Computed values

## MoNb2S8Sn, 2D sheet, +1.6% uniaxial strain along the shortest lattice vector
PBEsol results
workfunction: 5.99 eV

## S6SnZn5 [P3m1]
MACE-MPA-0+D3(BJ) (machine-learned potential) results
volume: 21.0 Å³/atom

## Al3IrRu4Ti2 [P4mm], -1.6% (001) biaxial strain
PBEsol results
near-Fermi-level density of states (DOS, window half-width ≈ 0.2 eV): 0.453 states/eV per atom
strain-induced change in total energy: 10.14 meV/atom
mean in-plane normal stress in the tension-positive convention: -7.316 GPa

## AlCoNiPt [Pmmm], -1% axial strain in the [001] direction
EAM (force field) results
volume: 13.0 Å³/atom

## CsCl-type RuSi [Pm-3m]
PBE results
volume: 12.7 Å³/atom

## ordered NaPbCl1.5I1.5 [P-4m2], at 0.5 GPa
PBE results
a: 5.742 angstrom
lattice parameter c: 12.59 angstrom
crystallographic density Dx: 3.791 g/cm^3
average nearest-neighbor distance: 3.119 angstrom
minimum first-shell coordination distance d_min of I: 3.067 angstrom
d_max from I to its first coordination shell: 4.060 angstrom

## ordered In0.5Ga0.5N [P3m1], -1% (10-10) biaxial strain
PBEsol results
directional harmonic mean hole mass ⟨1/mh*⟩⁻¹: 0.154 m_0
strain-induced change in total energy: 2.574 meV/atom
mean in-plane normal stress in the tension-positive convention: -2.970 GPa

## ordered In0.5Al0.5YN2 [P3m1], +0.5% (0001) biaxial strain
WC results
computed direct band gap: 1.121 eV

## Cd6SSe5 [P3m1]
PBEsol results
volume: 27.5 Å³/atom

## ordered Mg0.375Zn0.625O [Pm], +1% axial strain in the [001] direction
rigid-ion Morse (force field) results
strain-induced change in total energy: 0.392 meV/atom
applied uniaxial stress (σ > 0 for tension): 1.070 GPa

## zirconium carbosulfide MAX phase
PBEsol results
volume: 15.0 Å³/atom
measured: volume 15.12 Å³/atom (diffraction)

## B4NAs3 [R3m]
PBEsol results
near-Fermi-level density of states (DOS, window half-width ≈ 0.2 eV): 0.032 states/eV per atom